Calculated properties

CoPtSi₂Sr₂ (P4̄m2); DFT (PBEsol); bulk modulus: 36 GPa
MgSnZn (F4̄3m); hybrid DFT (HSE06); density of states within about 0.2 eV of the Fermi level: 0.192 states/eV per atom; mean Fermi velocity: 9.593 10⁵ m/s
HISTi (R3m); PET-OMat-S+D3(BJ) (machine-learned potential); lowest optical phonon at the zone centre (negative if imaginary): 136.5 cm⁻¹
IrPb (P6₃/mmc); r²SCAN+SOC; volume: 21 Å³/atom; vs experiment: volume = 19.21 Å³/atom (diffraction)
tetragonal SiS2 (I-42d), +0.75% uniaxial strain along [110]; DFT (PBEsol); volume: 22 Å³/atom; vs experiment: unstrained SiS2 (I-42d): volume = 21.34 Å³/atom (diffraction)
GeMoSi (P3₂12); PET-OMat-S+D3(BJ) (machine-learned potential); volume: 14 Å³/atom
cubic calcium fluoride, fluorite (C1) input geometry; DFT (r2SCAN); lattice constant a: 5.451 Å; density: 3.201 g/cm³; mean distance to the nearest neighbour: 2.360 Å; shortest distance from Ca to another atom: 2.360 Å; vs experiment: a = 5.463 Å (cubic, 300 K), density = 3.18 g/cm³ (natural)
Sr2NiAuP2 (P-6m2); WC; theoretical band gap: 0.0 eV
Al₄SrZn₃ (P4/mmm); hybrid DFT (HSE06); volume: 20 Å³/atom
B₂CaS₄ (Cccm); N12; mean electron effective mass: 0.63 m_e
IrRh₂ (Immm); DFT (PBEsol) (remark: without LO-TO splitting); highest zone-center phonon frequency: 212 cm-1
CsAg2F3 (Immm); WC; mean electron effective mass: 0.42 m_e